DFT results

crystal	symmetry	system	observed	method	remark	ΔE$_f$ [eV atom⁻¹]
PdCo$_2$Fe$_3$	P4/mmm	-	-	PBEsol	-	0.0
UCs$_2$I$_4$Br$_2$	I4/mmm	-	-	r2SCAN	-	-1.8
Sn$_3$Pd$_2$IrLa$_3$	P$\bar{6}$2m	-	-	r2SCAN+SOC	doubtful: it includes the strain energy of another functional's geometry	-1.0
ScSiGeTaO8	I-4m2	-	-	LDA	doubtful: it includes the strain energy of another functional's geometry	-3.0
ZnPdIrCa$_2$	Imm2	-	-	HSE06	doubtful: it includes the strain energy of another functional's geometry	-0.6
ordered PbSnSe$_{1.25}$S$_{0.25}$Te$_{0.5}$	Fmm2	-	-	BEEF-vdW	-	-0.5
ZrHf$_2$S$_3$Se$_3$	P31m	free-standing 2D crystal, layer number N = 1	-	MACE-MPA-0+D3(BJ) (machine-learned potential)	-	-1.4
SnIrHf	F$\bar{4}$3m	-	-	PET-OMat-S (machine-learned potential)	-	-0.7
Co$_4$Fe	I4/m	-	-	HSE06	doubtful: it includes the strain energy of another functional's geometry	-0.2
Hf6Ni2CO	C2/m	-	-	HSE06	doubtful: it includes the strain energy of another functional's geometry	-1.0
In$_3$HgZn$_2$P$_3$S$_3$	Cm	-	-	WC	doubtful: it includes the strain energy of another functional's geometry	-0.5
Sb6Se4Te5	C2/m	-	-	rVV10	-	-0.2
Lu$_3$YS$_4$Te$_2$	C2	-	-	r2SCAN	-	-2.1
epsilon-dititanium nitride	P4$_2$/mnm	-	formation enthalpy = -397.4 kJ/mol (handbook value quoted as experimental)	r2SCAN	-	-1.5
Pt2AuCu	P63/mmc	-	-	PBEsol	-	-0.1
CdPb$_5$S$_6$	C2/m	-	-	PBEsol	-	-0.6
Ga$_4$Ti$_2$Dy	I4/mmm	-	-	PET-OMat-S (machine-learned potential)	-	-0.5
AsSeCl	P3m1	-	-	r2SCAN+D3(BJ)	-	-0.4
SnCaSrO$_4$	Cmcm	-	-	r2SCAN	-	-2.6
SnAg$_3$Sb	P2$_1$/m	-	-	HSE06	-	0.1
Cu$_2$Ag	I4/mmm	-	-	PBEsol	-	0.1
Te2SeSO8	Cm	-	-	r2SCAN+D3(BJ)	doubtful: it includes the strain energy of another functional's geometry	-1.0
A-type terbium(III) oxide	-	-	Tb2O3 (cubic, Ia-3): formation enthalpy = -1865.2 kJ/mol (298 K)	SevenNet-0 (machine-learned potential)	-	-3.5
Cu$_{19}$Pd	P4/mmm	-	-	LDA	doubtful: it includes the strain energy of another functional's geometry	0.0
ULa2O6	P-3m1	-	-	r2SCAN+rVV10	-	-3.6
ScGeSe	P4/nmm	-	-	r2SCAN+SOC	-	-1.2
SnIn$_2$CdAs$_4$	I$\bar{4}$2m	-	-	r2SCAN	-	-0.3
Ag$_4$CoSc$_5$	P4/mmm	-	-	MACE-MPA-0 (machine-learned potential)	-	-0.3
Cu$_4$Ag$_5$	R3	-	-	HSE06	-	0.1
AlRu$_3$Ta$_2$	P4/mmm	-	-	AM05	doubtful: it includes the strain energy of another functional's geometry	-0.5
Ta$_3$S$_5$	P1	-	-	r2SCAN	-	-1.3
Pb$_2$Rb$_2$KCl$_8$	P$\bar{1}$	-	-	MACE-MPA-0 (machine-learned potential)	doubtful	-1.6